Simulation summary

1. NiPS3 [C2/m]: BLYP (remark: it relaxed far from the starting structure; in its own antiferromagnetic order) net magnetization 0.00 μB/atom
2. K2EuGeSe5 [P21/c]: revPBE (remark: it relaxed far from the starting structure; in its own antiferromagnetic order) net magnetization 0.00 μB/atom
3. ThRh3 [Pm-3m]: r²SCAN+D4 net magnetization 0.00 μB/atom
4. BaMnO3 [P63mc]: vdW-DF2 (remark: in its own antiferromagnetic order) net magnetization 0.00 μB/atom
5. Ce3Ga3Ge2O10S3 [P-62c]: DFT-HSE06 net magnetization 0.14 μB/atom
6. Cr₂GaC [P6₃/mmc, #194]: optB86b-vdW (remark: in its own antiferromagnetic order) net magnetization 0.00 μB/atom
7. GdAgGe [P-62m]: vdW-DF-cx net magnetization 2.34 μB/atom
8. B2 ZrIr: optB88-vdW net magnetization 0.00 μB/atom
9. K₃Mo₁₀O₃₀ [C2/m, #12]: DFT-PBEsol net magnetization 0.00 μB/atom
10. CeAl2 [Fd-3m]: BLYP net magnetization 0.33 μB/atom
11. monoclinic MoO2 [P21/c]: AM05 net magnetization 0.00 μB/atom
12. LiCa₃OsO₆ [R3̄c, #167]: LAK (remark: in its own antiferromagnetic order) net magnetization 0.00 μB/atom
13. siderite (FeCO₃) [R3̄c, #167]: revTPSS (remark: in its own antiferromagnetic order) net magnetization 0.00 μB/atom
14. Fe2TiO4 [Imma]: r²SCAN0 net magnetization 0.00 μB/atom [observed: Fe2TiO4 (spinel, Fd-3m): saturation moment per atom 0.0514 μB]
15. EuIrGe₃ [I4mm, #107]: revPBE+D3 (remark: in its own antiferromagnetic order) net magnetization 0.00 μB/atom [observed: saturation moment per atom 1.4 μB (single crystal, in a saturating field, high-field magnetization)]
16. CaFeSi₂O₆ [C2/c, #15]: HSEsol net magnetization 0.40 μB/atom
17. CeB₆ [Pm3̄m, #221]: vdW-DF2 (remark: in its own antiferromagnetic order) net magnetization 0.00 μB/atom
18. marcasite-type FeSe₂: AM05 net magnetization 0.00 μB/atom
19. antiperovskite Fe₄N: revPBE+D3 net magnetization 1.98 μB/atom [observed: saturation moment per atom 1.74 μB (γ' perovskite-type, powder, 80 K, saturation magnetization)]
20. Ni3V2O8 [Cmce]: BLYP net magnetization 0.15 μB/atom
21. double perovskite Ba₂CoWO₆: revPBE+D3 (remark: in its own antiferromagnetic order) net magnetization 0.00 μB/atom [observed: saturation moment per atom 0.21 μB (in a saturating field, 1.6 K, pulsed-field magnetization)]
22. rhombohedral TiF₃ [R3̄c, #167]: OFR2 (remark: in its own antiferromagnetic order) net magnetization 0.00 μB/atom
23. O'3-NaNiO₂: optB88-vdW net magnetization 0.25 μB/atom
24. Ru2MnGe [Fm-3m]: PBE+D3 (remark: in its own antiferromagnetic order) net magnetization 0.00 μB/atom